Benchmark for BaMnCO3F2 (P63/m)

Lattice constant a: measured: 4.912 Å (diffraction) | calculated: hybrid DFT (HSE06) 4.924 Å; DFT (r2SCAN) 4.915 Å
Lattice constant c: measured: 9.919 Å (diffraction) | calculated: DFT (r2SCAN) 9.83 Å; hybrid DFT (HSE06) 10.01 Å
Volume: measured: 12.95 Å³/atom (diffraction) | calculated: r2SCAN+U 12.89 Å³/atom; DFT (r2SCAN) 12.85 Å³/atom; r2SCAN+rVV10 12.58 Å³/atom